Computed values

| Crystal | Symmetry | Case | Theory | Result | expt. |
|---|---|---|---|---|---|
| Pb4Si7C | P3m1 | - | PET-MAD-S 1.6 (machine-learned potential) | formation enthalpy 0.70 eV atom⁻¹ | - |
| ordered AlTe0.25Se0.25S0.5 | P1, No. 1 | - | r2SCAN+D3(BJ) | formation enthalpy -0.81 eV atom⁻¹ | - |
| Rb2Li2ZrS4 | P2, No. 3 | C222-ordered, unlike-pair fraction 100% | MACE-MPA-0 (machine-learned potential) | average volume per atom 28.7 Å³/atom | - |
| Ta2Nb4As3Bi3 | Cm, No. 8 | under biaxial strain of +1.5% in the (100) plane | PBEsol | average volume per atom 20.0 Å³/atom | - |
| La4PdO7 | C2/m, No. 12 | +0.5% strain applied along the [001] axis | PET-OMAD-S (machine-learned potential) | average volume per atom 15.3 Å³/atom | unstrained La4PdO7 (C2/m): volume 15.51 Å³/atom (diffraction) |
| C7H5P | Pc, No. 7 | +0.5% strain applied along the [010] axis | r2SCAN+D3(BJ) | CBM effective mass 2.11 m₀ | - |
| NbTi2SiC4 | P3m1, No. 156 | - | N12 | formation enthalpy 0.03 eV atom⁻¹ | - |
| Sc2Cu11AuIn2 | I4/mmm | - | PBEsol | crystal density 8.989 g cm⁻³; mean nearest-neighbor separation 2.670 angstrom; a-axis lattice constant 5.489 angstrom; c lattice constant 14.91 angstrom; ⟨d⟩ from the Cu site to its 12 NNs 2.705 angstrom | - |
| YTaPb | P4/nmm | - | BEEF-vdW | electronic density of states near the Fermi level (within about 0.2 eV) 0.919 states/eV per atom | - |
| KNaMnH6 | P4/nmm | - | AM05 | largest local magnetic moment (spin contribution) 2.976 Bohr magnetons | - |
| ordered NbS0.5Se0.5Te | P3m1, No. 156 | P3m1-ordered, unlike-pair fraction 10% | HSE06 | electronic density of states near the Fermi level (within about 0.4 eV) 0.605 states/eV per atom | - |
| BeSnPSb | Cc, No. 9 | - | PET-OMAD-S (machine-learned potential) | formation enthalpy -0.08 eV atom⁻¹ | - |